Simulation summary

r2SCAN gives chalcopyrite CuGaS2 an atomic volume of 18.6 Å3/atom. Experimentally, it has a volume of 18.75 Å³/atom (diffraction).

PBE gives the (100) face of HfZrO4 [I-4m2, No. 119] (6.0 Å film) an E_vac − E_CBM of 2.81 eV.

r2SCAN+rVV10 gives a 2D slab of GaAsP2Se6 [R3, No. 146] (1 layer) (remark: doubtful: it includes the strain energy of another functional's geometry) a ΔHf of -0.03 eV/atom.

WC predicts that the (110) surface of TiTaRu2 [P4/mmm] (6.5 Å film) has a vacuum work function of 4.38 eV.